Compound & Symmetry & System & Method & Remark & Result & experiment \\
\hline
ordered Zn0.5Hg0.5AsP & R3m & superlattice with a 2 + 2 repeat & DFT (PBEsol) & - & ρ 6.629 g cm⁻³; mean distance to the closest neighbouring atom 2.574 Å; unit-cell edge length a 3.438 Å; c-axis lattice parameter 70.14 Å; average distance from Hg to its 12 nearest neighbors 3.369 Å; average distance from Zn to its 12 nearest neighbors 3.065 Å & - \\
LaYTa2O8 & P2 & superlattice with a 1 + 1 repeat & DFT (PBEsol) & - & CBM effective mass 1.63 m₀ & - \\
Cu2AuGaS4 & I-42m & - & MACE-MPA-0 (machine-learned potential) & - & enthalpy of formation -0.3 eV atom⁻¹ & - \\
MnFe2Ge & P4/mmm & - & WC & - & DOS within ~0.4 eV of EF 0.804 states/eV per atom; spin polarization around the Fermi energy -14.33 %; maximum local spin moment 2.201 μB; MAE (positive for easy axis) -0.059 meV/atom; MAE density (easy axis if positive) -0.805 MJ/m³; local orbital moment on the most magnetic species 0.030 μB & - \\
Mo2IrCo & I4/mmm & - & PET-OMat-S (machine-learned potential) & - & B0 267 GPa & - \\
CaPbP2 & I-42d & - & rSCAN & - & directionally averaged hole effective mass (harmonic mean) 0.523 m₀ & - \\
TiCrMo2C2N2 & P-3m1 & superlattice with a 2 + 2 repeat & PBEsol+DMFT & - & largest lasting magnetic moment of any d shell in the paramagnetic regime 0.192 μB; maximum instantaneous local moment of a d shell 1.883 μB; quasiparticle mass enhancement factor m*/mb 1.190 & - \\
MoP & P-6m2 & - & DFT (PBEsol) & - & enthalpy of formation -0.8 eV atom⁻¹ & - \\
β-cristobalite-type germanium dioxide & I-42d & - & DFT (PBEsol) & - & CBM effective mass 0.49 m₀ & - \\
BaCuSi2 & Cmcm & - & HSE06 hybrid DFT & - & enthalpy of formation -0.2 eV atom⁻¹ & - \\
Ba4AgAuO4F2 & C2/m & - & HISS+SOC & doubtful & CBM effective mass 0.82 m₀ & - \\
AgCuCdSnSe2S2 & C2 & 1 + 1 superlattice & r2SCAN meta-GGA & - & strong-absorption onset (α = 10 μm⁻¹) 1.347 eV; R(589 nm) 20.70 %; real part of the complex refractive index at 589 nm 2.365; absorption index k at 589 nm 0.779; real part of the complex refractive index at 193 nm 2.130; absorption index k at 193 nm 1.813 & - \\
Rb2MnBr2Cl2 & I4/mmm & superlattice with a 1 + 1 repeat & PET-OMat-S (machine-learned potential) & not the ground state & elastic tensor component C44 4.55 GPa; highest zone-center phonon frequency of the computed cell 185.3 cm⁻¹; Voigt-Reuss-Hill Poisson ratio ν_VRH 0.306; vL (polycrystal) 2.870 km/s; speed of sound (shear waves, polycrystal) 1.518 km/s; θD from elastic constants 158.5 K & - \\
SnSi3 & I-42d & - & LMBJ & - & theoretical band gap 1.0 eV & - \\
B2AsP & P-4m2 & superlattice with a 4 + 4 repeat & r2SCAN meta-GGA & - & CBM effective mass 0.34 m₀ & - \\
ceria (CeO2) & Fm-3m & - & rev-vdW-DF2 & - & vL (polycrystal) 6.078 km/s; speed of sound (shear waves, polycrystal) 3.055 km/s; θD from elastic constants 427.5 K & longitudinal speed of sound = 6.357 km/s (cubic fluorite, ceramic, ultrasonic time of flight in Paris-Edinburgh press), transverse speed of sound = 3.39 km/s (cubic fluorite, ceramic, ultrasonic time of flight in Paris-Edinburgh press), Debye temperature = 455 K (polycrystal, calorimetric, T^3 term of the heat capacity below 10 K) \\